rhombohedral ordered Mg0.6Zn0.4O (space group R-3m), pressurized to 2 GPa
functional: r²SCAN
theoretical smallest direct gap: 3.717 eV

tetragonal ordered Ge0.125Si0.875 (space group P-4m2)
functional: GFN1-xTB (tight binding)
theoretical smallest direct gap: 0.495 eV

tetragonal NaRbK2OI2 (space group I4mm)
functional: rSCAN
theoretical smallest direct gap: 1.718 eV

tetragonal ordered Sc0.2In0.8N (space group I-4m2)
functional: B3PW91
theoretical smallest direct gap: 1.581 eV

kesterite Cu2ZnSnSe4 (space group I-4), +1% biaxial strain in the (001) plane
functional: HSE
theoretical smallest direct gap: 0.729 eV
expt.: unstrained Cu2ZnSnSe4 (tetragonal, I-4): band gap 1.0 eV

trigonal Cs2LiGaCl6 (space group P-3m1)
functional: r²SCAN+SOC
theoretical smallest direct gap: 4.023 eV

AlBN2 (space group P-4m2), at 2.5 GPa
functional: B3PW91
theoretical smallest direct gap: 4.891 eV

SrCaNBr (space group P63mc), on the lattice of SrCaNI
functional: HSE
theoretical smallest direct gap: 2.857 eV

orthorhombic Al2PBi (space group Pmc21)
functional: CAM-B3LYP
theoretical smallest direct gap: 3.520 eV

rhombohedral lutetium(III) selenide (Lu2Se3) (space group R-3c)
functional: HSE12
theoretical smallest direct gap: 3.541 eV

orthorhombic strontium carbonate (SrCO3) (space group Imm2)
functional: r²SCAN
theoretical smallest direct gap: 5.447 eV

Li2ZnGeTe2Se2 (space group P1)
functional: GGA-PBEsol
theoretical smallest direct gap: 1.494 eV

monoclinic tellurium disulfide (TeS2) (space group C2), +1.2% biaxial strain parallel to (100)
functional: HSE06+D3(BJ)
theoretical smallest direct gap: 2.111 eV

tetragonal Cu3AgCl4 (space group I-42m)
functional: PBEsol+D3
theoretical smallest direct gap: 0.790 eV

orthorhombic ordered Ga0.4Al0.6N (space group Imm2), pressurized to 20 GPa
functional: mBJ
theoretical smallest direct gap: 4.756 eV
expt.: Ga0.4Al0.6N (alloy, wurtzite, P63mc): band gap 4.72 eV (film, 295 K, optical transmission)

CuAu-ordered Ga0.5Al0.5N (space group P-4m2), pressurized to 12 GPa
functional: DFT-LDA
theoretical smallest direct gap: 3.412 eV

rhombohedral BaCdO2 (space group R-3m)
functional: DFT-LDA
theoretical smallest direct gap: 2.130 eV

rhombohedral Cs3TlF4 (space group R3m), -2% biaxial strain parallel to (0001)
functional: HSE
theoretical smallest direct gap: 5.758 eV
energy relative to the unstrained cell: 2.166 meV/atom
mean in-plane stress, positive in tension: -0.644 GPa

hexagonal CuCNSe (space group P63mc), constrained to the CuCNS lattice
functional: HSE
theoretical smallest direct gap: 3.121 eV

AgPbTeF (space group P4/nmm)
functional: MVS
theoretical smallest direct gap: 2.049 eV

rhombohedral ordered PbS0.2Se0.8 (space group R3m), constrained to the Hg5SSe4 lattice
functional: HISS
theoretical smallest direct gap: 0.708 eV

tetragonal KCaSb (space group P4/nmm)
functional: HSE
theoretical smallest direct gap: 2.323 eV

tetragonal Na2ZnSiTe4 (space group I-4)
functional: DSH
theoretical smallest direct gap: 3.052 eV

hexagonal zinc telluride (ZnTe) (space group P6422), -2.4% biaxial strain parallel to (11-20)
functional: DD-r²SCANH
theoretical smallest direct gap: 1.333 eV
expt.: unstrained ZnTe (F-43m): band gap 2.3 eV (300 K)